First-principles data

PET-MAD-S 1.6 (machine-learned potential) gives rhombohedral PtNi3Ga4 (R3, no. 146) (+1.5% biaxial strain in the (0001) plane, other dimensions held) a strain-induced change in total energy of 5.778 meV atom⁻¹ and an average in-plane stress (tensile positive) of 4.565 GPa.
revPBE gives hexagonal TiTaSi2 (P-6m2, no. 187) (+2.4% uniaxial strain along [001]) a calculated electronic band gap of 0.0 eV.
DFT (PBE) predicts that KHAs2O6 (P21/c) (+2.4% biaxial strain in the (100) plane) has an average volume per atom of 15 A^3/atom. Measurements on unstrained KHAs2O6 (P21/c) find a volume of 13.29 Å³/atom (293 K, diffraction).
HSEsol gives Y2ScAlO6 (P-6m2) (+0.5% biaxial strain in the (0001) plane) a calculated Eg (direct) of 4.840 eV.
MACE-MPA-0 (machine-learned potential) gives tetragonal SrFe2SnO6 (P4/mmm, no. 123) (remark: without LO-TO splitting) a maximum zone-center phonon frequency (no LO-TO splitting) of 522 cm^-1.
PBE+U gives monoclinic Rb2Mn2CoO4 (C2/c, no. 15) a total magnetic moment per atom of 0.0 Bohr magnetons per atom.
PET-OMat-S (machine-learned potential) gives cubic NiSi (nickel monosilicide) (P213, no. 198) (on the lattice of RuSi) a G_Hill of 15.32 GPa, a Hill-averaged Young's modulus of 41.65 GPa, a second-order elastic constant C11 of 57.15 GPa, a second-order elastic constant C12 of 45.23 GPa and a second-order elastic constant C44 of 28.25 GPa. Measurements on NiSi (Pnma) find a Young's modulus of 132 GPa (average in polycrystalline thin film).
DFT (PBE) predicts that brezinaite (Cr3S4) (remark: not the ground state) has a total magnetic moment per atom of 1.3 Bohr magnetons per atom.
DFT (PBE) gives TiPtS4 (P2/m) (remark: doubtful) an electron effective mass m* of 1.47 m_0.
B3LYP gives orthorhombic ordered Ge0.5Sn0.5O2 (Cmmm, no. 65) a calculated electronic band gap of 3.1 eV.
SevenNet-0 (machine-learned potential) predicts that a free-standing 2D crystal of TlI (thallium iodide) (+2% biaxial strain in its plane) has a strain-induced change in total energy of 3.152 meV atom⁻¹ and an average in-plane stress (tensile positive) of 0.383 N/m.
DFT (PBE) predicts that rhombohedral Mg6HgTe7 (R3m, no. 160) has a formation enthalpy of -0.8 eV per atom.
GFN1-xTB (tight binding) gives orthorhombic ordered AlP0.25As0.75 (Amm2, no. 38) an average volume per atom of 22 A^3/atom.
DFT (PBE) gives trigonal In3Ga3N4As2 (P3m1, no. 156) (+1% biaxial strain in the (10-10) plane, other dimensions held) a mean nearest-neighbour distance of 2.205 Å, a minimum first-shell coordination distance d_min of As of 2.379 Å and a largest As–ligand distance in the first coordination shell of 2.555 Å.
DFT (PBE) predicts that cubic spinel zinc thioaluminate has a softest optical mode frequency at q = 0 (negative if unstable) of 120.2 cm^-1, a mean high-frequency relative permittivity of 6.390, a long-wavelength index of refraction (isotropic average) of 2.528 and a double refraction (ne − no) of 0.000.
MACE-MPA-0 (machine-learned potential) gives orthorhombic NbHf2MoC4 (Cmm2, no. 35) a G_Hill of 56.24 GPa and a Hill-averaged Young's modulus of 158.0 GPa.